Simulation summary

As measured, Ge4Se3Te (alloy, P63mc) has a bulk modulus of 20 GPa (synchrotron powder XRD in a diamond anvil cell). rev-vdW-DF2 gives Ge4Se3Te [Pm] a bulk modulus B_0 of 27 GPa.

rVV10 gives cubic Mn₂PdAu [Fm3̄m, No. 225] (remark: not the ground state) a bulk modulus B_0 of 123 GPa.

DFT-PBEsol gives cubic nickel selenide [Fm3̄m, No. 225] a bulk modulus B_0 of 133 GPa.

PET-OMAD-S (machine-learned potential) gives hexagonal HfVN₂ [P6̄m2, No. 187] a bulk modulus B_0 of 276 GPa.

PET-OMat-S (machine-learned potential) predicts that tetragonal YBi₂Pb [P4/mmm, No. 123] has a bulk modulus B_0 of 48 GPa.

MACE-MPA-0 (machine-learned potential) gives orthorhombic HfIr₃Rh₃As₄ [Amm2, No. 38] a bulk modulus B_0 of 211 GPa.

In experiments on Fe (cubic), the bulk modulus is 173.1 GPa. MACE-MPA-0 (machine-learned potential) gives cubic iron [Fm3̄m, No. 225] a bulk modulus B_0 of 63 GPa.

In experiments on Cu (Fm-3m), the bulk modulus is 140 GPa (cold-drawn). revPBE gives fcc copper a bulk modulus B_0 of 127 GPa.

rVV10 predicts that trigonal ordered InTe₀.₂₅Se₀.₂₅S₀.₅ [P3m1, No. 156] has a bulk modulus B_0 of 29 GPa.

SevenNet-0 (machine-learned potential) predicts that tetragonal ThSbSe [P4/nmm, No. 129] has a bulk modulus B_0 of 72 GPa.

PET-OMat-S (machine-learned potential) predicts that trigonal Pd₂In₂Bi [P3m1, No. 156] has a bulk modulus B_0 of 76 GPa.

DFT-r2SCAN gives orthorhombic GeSi₁₁ [Pmm2, No. 25] a bulk modulus B_0 of 95 GPa.

MACE-MPA-0 (machine-learned potential) gives ZrCo2H4 [I41/a] a bulk modulus B_0 of 167 GPa.

DFT-PBE gives tetragonal HfWC₂ [P4/mmm, No. 123] (constrained to the HfTiC₂ lattice) a bulk modulus B_0 of 287 GPa.

SevenNet-0 (machine-learned potential) gives Hf2CuAl [P3m1] a bulk modulus B_0 of 79 GPa.

PET-MAD-S 1.6 (machine-learned potential) predicts that tetragonal ordered Na₀.₈Li₀.₂H [I4/mmm, No. 139] has a bulk modulus B_0 of 22 GPa.